DFT results

[TM] N3TiZr2 [#194] (remark: doubtful: it includes the strain energy of another functional's geometry): E_form = -1.61 eV per atom
[vdW-DF-cx] hexagonal close-packed elemental potassium: DOS near E_F (about ±0.2 eV) = 0.659 states/eV per atom, average electron speed at the Fermi level = 8.414 10⁵ m/s
[MACE-MPA-0 (machine-learned potential)] PdIn [Pm-3m], +2.25% uniaxial strain along [111], other dimensions held: E(ε) − E(0) = 3.995 meV per atom, σ_uniaxial (tensile > 0) = 2.999 GPa
[MACE-MPA-0 (machine-learned potential)] As2B5Ga2Sb5 [#160] (remark: doubtful: it relaxed to a cell whose proportions differ from the given one's by over 8%): K_0 = 76 GPa
[GGA-PBEsol] ordered Mg0.5Zn0.5S0.25Se0.75 [#156], +2% uniaxial strain along [11-20]: volume = 23.5 Å³/atom
[r²SCAN] CoNZn3 [#123], -1% uniaxial strain along [001]: net magnetic moment μ = 0.18 μ_B/atom
[HSE06] RuW3 [#71], on the lattice of V3Ru: DOS near E_F (about ±0.2 eV) = 0.515 states/eV per atom, average electron speed at the Fermi level = 6.640 10⁵ m/s
[PET-OMat-S (machine-learned potential)] Hg3STe2 [#156]: single-crystal elastic constant C44 = 12.09 GPa, Hill-averaged Poisson ratio = 0.340, polycrystalline P-wave velocity = 2.707 km/s, aggregate shear-wave velocity V_S = 1.332 km/s, θ_D from elastic constants = 138.0 K
[MACE-MPA-0 (machine-learned potential)] Ba2CaNbO6 [#12] (remark: without LO-TO splitting): highest Γ-point phonon frequency = 681 cm^-1
[TM] Ge2O6Ti [#162]: volume = 9.7 Å³/atom
[GFN1-xTB (tight binding)] AgCu2I4 [#111], +2.4% biaxial strain in the (001) plane, other dimensions held (remark: without LO-TO splitting): highest Γ-point phonon frequency = 182 cm^-1
[r²SCAN] Ba2BiO6 [Fm-3m]: ρ_calc = 6.539 g cm⁻³, mean nearest-neighbour (NN) spacing = 2.264 Å, a-axis length = 8.381 Å, mean bond length between the Bi site and its 6 nearest neighbours = 2.064 Å
[PET-MAD-S 1.6 (machine-learned potential)] TaWGeSi3 [P4mm], +1.6% biaxial strain in the (100) plane (remark: without LO-TO splitting): highest Γ-point phonon frequency = 347 cm^-1
[GGA-PBEsol] BLaPtRh2 [#123]: volume = 15.5 Å³/atom
[SevenNet-l3i5 (machine-learned potential)] HfV3N2 [Amm2] (remark: without LO-TO splitting): highest Γ-point phonon frequency = 536 cm^-1
[HSE06] CdHg2In3Sb3Te3 [Cm]: calculated minimum direct energy gap = 0.379 eV, reciprocal of the direction-averaged inverse hole effective mass = 0.068 mₑ
[PET-MAD-S 1.6 (machine-learned potential)] C3Ge2Si6Sn [#42]: K_0 = 107 GPa
[r²SCAN] Fe2PbRh4Sn [#65]: DOS near E_F (about ±0.4 eV) = 0.468 states/eV per atom, spin polarization near E_F = -40.88 %, frequency of the highest optical mode at Γ in the computed cell = 224.9 cm^-1, max. atomic spin moment m_s = 3.401 μB, mixing energy relative to FeRh2Sn and FeRh2Pb in the I4/mmm structure = 2.331 meV per atom
[r²SCAN] ordered Ba0.5Ca0.5PdAl2 [#38]: electron-phonon resistivity at 300 K = 25.1 μΩ cm
[MACE-MPA-0 (machine-learned potential)] K2SrOsO6 [Fm-3m]: minimum optical phonon frequency ω_min at the Γ point (imaginary modes negative) = -57.49 cm^-1
[r²SCAN] ordered Ta0.5Nb0.5Mo3 [#123], -1% biaxial strain in the (100) plane: volume = 16.0 Å³/atom
[r²SCAN] Nb3Rh [#223]: volume = 17.0 Å³/atom; vs expt.: volume 16.73 Å³/atom (diffraction)
[HSE06] GaGe2SrZn [#119]: DOS near E_F (about ±0.2 eV) = 0.267 states/eV per atom, arithmetic mean of the Voigt and Reuss shear moduli = 22.79 GPa, aggregate Young's modulus Y (VRH) = 60.08 GPa, single-crystal elastic constant C11 = 74.43 GPa, single-crystal elastic constant C12 = 53.25 GPa, single-crystal elastic constant C13 = 40.02 GPa
[HSE06] AsBa4Cl5 [#71]: calculated band gap = 2.29 eV